With SevenNet-l3i5 (machine-learned potential), we obtain for Li2CdSiSe2STe [Cm] (+0.8% biaxial strain in the (001) plane) a volume of 25.3 Å³/atom.
Calculations on ScCu$_4$Au [F$\bar{4}$3m] with r2SCAN meta-GGA yield a volume of 13.7 Å³/atom.
In experiments on TiS2 (C2/m), the volume is 39.12 Å³/atom (diffraction). Calculations on cubic TiS$_2$ [Fd$\bar{3}$m] with GFN1-xTB (tight binding) yield a volume of 18.8 Å³/atom.
With r2SCAN meta-GGA, we obtain for AuAgIn$_2$ [Pm] a volume of 21.0 Å³/atom.
With HSE06 hybrid DFT, we obtain for Cu3AsTe2Se2 [C2] (+2% uniaxial strain along [001]) a volume of 24.2 Å³/atom.
With vdW-DF-cx, we obtain for LaTi$_2$NiPd [I4mm] a volume of 19.0 Å³/atom.
With HSE06 hybrid DFT, we obtain for Hf$_{10}$PbSi [C2/m] a volume of 21.7 Å³/atom.
With mBEEF, we obtain for NbCo$_2$Cu [Fm$\bar{3}$m] (biaxially strained by -0.75% in the (001) plane) a volume of 12.0 Å³/atom.
Calculations on Li$_6$SbAs [P$\bar{6}$m2] (periodic 1/1 multilayer) with DFT (PBEsol) yield a volume of 17.5 Å³/atom.
In experiments on PS (C2/c) at ambient pressure, the volume is 23.57 Å³/atom (diffraction). Calculations on PS [C2/c] (under 2 GPa pressure) with r2SCAN+D3(BJ) yield a volume of 20.7 Å³/atom.
Calculations on zinc-blende SnGe (under 2 GPa pressure) with GFN1-xTB (tight binding) yield a volume of 27.5 Å³/atom.
With DFT (PBEsol), we obtain for In$_3$Al$_2$P$_3$N$_2$ [R3m] a volume of 19.0 Å³/atom.
Calculations on MgZnCuInS$_4$ [I$\bar{4}$] with DFT-LDA yield a volume of 20.4 Å³/atom.
Calculations on InAl$_4$Sb$_5$ [I$\bar{4}$] with r2SCAN meta-GGA yield a volume of 30.5 Å³/atom.
With DFT (PBEsol), we obtain for SiGe [Pmma] a volume of 21.3 Å³/atom.
Measurements on CaO (Fm-3m) find a volume of 13.91 Å³/atom (diffraction). Calculations on CaO [P63/mmc] with DFT-LDA yield a volume of 15.5 Å³/atom.
With HSE06 hybrid DFT, we obtain for Be2CdZnSe4 [R3m] a volume of 21.3 Å³/atom.
Calculations on BaSrCa$_2$I$_8$ [Immm] with DFT (PBEsol) yield a volume of 45.7 Å³/atom.
Calculations on Cd4ZnS4Se [R3m] (+3.6% biaxial strain in the (0001) plane) with Stillinger-Weber (force field) yield a volume of 25.7 Å³/atom.
When Ag3In (Pm-3m) is measured, the volume is 17.79 Å³/atom (diffraction). With WC, we obtain for L12 Ag$_3$In a volume of 18.2 Å³/atom.
With DFT-LDA, we obtain for ZrGaTl$_2$ [I4/mmm] a volume of 20.4 Å³/atom.
In the lab, unstrained CuGaO2 (R-3m) shows a volume of 11.32 Å³/atom (diffraction). With DFT-LDA, we obtain for delafossite CuGaO$_2$ (biaxially strained by +1% in the (10$\bar{1}$0) plane) a volume of 10.7 Å³/atom.
With HSE06 hybrid DFT, we obtain for Ba$_2$TiMnSe$_6$ [P$\bar{3}$m1] (remark: not the ground state) a volume of 26.1 Å³/atom.
Calculations on Hf$_3$S$_5$Te [R3] with r2SCAN+D3(BJ) yield a volume of 24.4 Å³/atom.